First-principles data

GaSb-I, under 0.5 GPa; DFT-PBEsol; longitudinal speed of sound in a polycrystal: 4.126 km/s; transverse speed of sound in a polycrystal: 2.358 km/s; elastic Debye temperature: 256.4 K [experiment: GaSb (F-43m) at ambient pressure: longitudinal speed of sound = 4.26 km/s (298 K), transverse speed of sound = 2.52 km/s, Debye temperature = 266 K (referred to 0 K)]
WTaGe2Si2 (P4/mmm); DFT (r2SCAN); lowest optical phonon at the zone centre (negative if imaginary): 130.0 cm⁻¹
As2CaZn2 (P-3m1), under 6 GPa; PET-OMAD-S+D3(BJ) (machine-learned potential); mean lattice thermal conductivity at 300 K: 7.277 W/(m K); lattice thermal conductivity across the c axis at 300 K: 8.011 W/(m K); lattice thermal conductivity along the c axis at 300 K: 5.808 W/(m K); mean lattice thermal conductivity at 300 K with a single isotope of each element: 7.379 W/(m K)
ordered Mg0.5Zn0.5 (Pmma); DFT-PBEsol; transverse speed of sound in a polycrystal: 2.102 km/s; elastic Debye temperature: 272.8 K
BP (P63/mmc); TPSS (remark: doubtful: it includes the strain energy of another functional's geometry); energy relative to the zinc blende structure: 1225 meV/atom
CuAu-type BiNa; DFT (r2SCAN); mean Fermi velocity: 11.08 10⁵ m/s
hcp Sc, ε_[0001] = -3%, uniaxial; PET-OMAD-S (machine-learned potential); energy relative to the unstrained cell: 4.231 meV/atom; uniaxial stress, positive in tension: -2.178 GPa
C2NTaTi2 (P-3m1); DFT-PBEsol; resistivity times mean free path, ρλ (in the basal plane): 8.193 10⁻¹⁶ Ω m²; resistivity times mean free path, ρλ (along c): 9.084 10⁻¹⁶ Ω m²; Poisson's ratio (Hill average): 0.211; longitudinal speed of sound in a polycrystal: 8.231 km/s; transverse speed of sound in a polycrystal: 4.979 km/s; elastic Debye temperature: 758.7 K
rock-salt CaS, ε_[001] = +2%, uniaxial; GW (G₀W₀@PBE); calculated band gap: 4.12 eV [experiment: unstrained CaS (Fm-3m): band gap = 4.4 eV (indirect)]
3R-CuInO2; PET-OMAD-S (machine-learned potential); volume: 13.7 Å³ per atom [experiment: volume = 13.60 Å³/atom (diffraction)]
TiMoN (I41md), on the lattice of TiMoC; DFT-PBEsol; mean distance to the nearest neighbour: 2.033 Å; mean distance from the N site to its 6 nearest neighbours: 2.086 Å
cubic Rb2Se; PBEsol+D3+SOC; hole mass (harmonic mean over directions): 2.445 m_e
niningerite (MgS), (001) biaxial strain, ε_∥ = +2%, ε_⊥ = 0; MS2; calculated smallest direct gap: 4.312 eV
Mo (Im-3m), under biaxial strain of +1.6% in the (001) plane; DFT-PBEsol; volume: 15.7 Å³ per atom [experiment: unstrained Mo (Im-3m): volume = 15.57 Å³/atom (diffraction)]
antifluorite K2S; GW (G₀W₀@PBEsol); calculated smallest direct gap: 4.242 eV
HfN2Nb (P-6m2); DFT-PBE; density of states within about 0.2 eV of the Fermi level: 0.339 states/eV per atom; mean Fermi velocity: 4.647 10⁵ m/s
half-Heusler AsLiZn (F-43m); LAK; calculated band gap: 1.53 eV [experiment: band gap = 1.51 eV]
chalcopyrite CuInTe2; DFT-PBEsol (remark: doubtful: differences from other cells or methods may come from unequal k-meshes, smearings or other settings); mean linear thermal expansion coefficient at 300 K: 7.691 10⁻⁶/K; mean Grüneisen parameter at 300 K: 0.866 [experiment: linear thermal expansion coefficient = 7.1 10⁻⁶/K]
CLi2N2 (I4/mmm); DFT-PBEsol; lattice constant a: 3.661 Å; lattice constant c: 8.696 Å; density: 1.536 g/cm³; mean distance to the nearest neighbour: 1.564 Å; shortest distance from N to its first shell of neighbours: 1.235 Å; longest distance from N to its first shell of neighbours: 1.235 Å [experiment: a = 3.687, c = 8.668 Å (diffraction), density = 1.51 g/cm³ (tetragonal)]
ordered K0.5Na0.5 (Pm-3m); DFT-PBE; transverse speed of sound in a polycrystal: 1.466 km/s; elastic Debye temperature: 129.4 K
N3NbTiV (I4mm); vdW-DF-cx; density of states within about 0.2 eV of the Fermi level: 0.616 states/eV per atom
TiSiC2 (P-4m2), +2% biaxial strain in the (110) plane; rSCAN; volume: 11.8 Å³ per atom
wurtzite GaN; DFT-PBEsol; lattice constant a: 3.181 Å; lattice constant c: 5.184 Å; density: 6.120 g/cm³; mean distance to the nearest neighbour: 1.945 Å; mean distance from Ga to its 4 nearest neighbours: 1.947 Å [experiment: a = 3.19, c = 5.18 Å (2H), density = 6.085 g/cm³ (wurtzite)]
K3AuO (Pm-3m); PET-MAD-S 1.6 (machine-learned potential); volume: 28.5 Å³ per atom [experiment: volume = 28.78 Å³/atom (diffraction)]